{"formula": "BiVP2Br2", "sg": "P-6m2", "xc": "LDA", "formation energy [eV/atom]": -0.4}
{"formula": "manganous chloride", "case": "isolated sheet", "xc": "PBE", "electron affinity [eV]": 4.6}
{"formula": "alpha-V2O5", "sg": "Pmmn", "xc": "PET-OMAD-S (machine-learned potential)", "shear modulus (Hill average) [GPa]": 26.32, "Young's modulus (Hill average) [GPa]": 66.93, "Poisson's ratio (Hill average)": 0.271, "longitudinal speed of sound in a polycrystal [km/s]": 4.998, "transverse speed of sound in a polycrystal [km/s]": 2.799, "elastic Debye temperature [K]": 396.1}
{"formula": "MoVP2F2", "sg": "P-6m2", "xc": "LDA", "net magnetic moment [μB/atom]": 0.0}
{"formula": "KNbO3", "sg": "P4mm", "xc": "PBEsol", "volume [Å³/atom]": 13, "measured": "volume 12.98 Å³/atom (diffraction)"}
{"formula": "Sc2Ge2Te5", "sg": "P-3m1", "xc": "r²SCAN+SOC", "hole mass (harmonic mean over directions) [m_e]": 0.263}
{"formula": "HfTa3O8", "sg": "C2/m", "xc": "SevenNet-l3i5 (machine-learned potential)", "shear modulus (Hill average) [GPa]": 68.02, "Young's modulus (Hill average) [GPa]": 186.4, "Poisson's ratio (Hill average)": 0.370, "longitudinal speed of sound in a polycrystal [km/s]": 5.858, "transverse speed of sound in a polycrystal [km/s]": 2.660, "elastic Debye temperature [K]": 387.6}
{"formula": "Co9Cu5", "sg": "P3m1", "case": "-1.6% biaxial strain in the (0001) plane", "xc": "PBEsol", "lattice constant a [Å]": 2.427, "lattice constant c [Å]": 28.80, "density [g/cm³]": 9.591, "mean distance to the nearest neighbour [Å]": 2.419, "shortest distance from Cu to its first shell of neighbours [Å]": 2.427, "longest distance from Cu to its first shell of neighbours [Å]": 2.540}
{"formula": "TaSnSe4", "case": "sheet", "xc": "r²SCAN", "work function [eV]": 5.7}
{"formula": "mercury monochloride", "sg": "I4/mmm", "xc": "LDA", "volume [Å³/atom]": 25, "measured": "volume 27.35 Å³/atom (diffraction)"}
{"formula": "Sc2InN3", "sg": "Immm", "xc": "MACE-MPA-0 (machine-learned potential)", "formation energy [eV/atom]": -1.2}
{"formula": "boron nitride", "sg": "Fmm2", "xc": "rev-vdW-DF2", "hole mass (harmonic mean over directions) [m_e]": 0.924}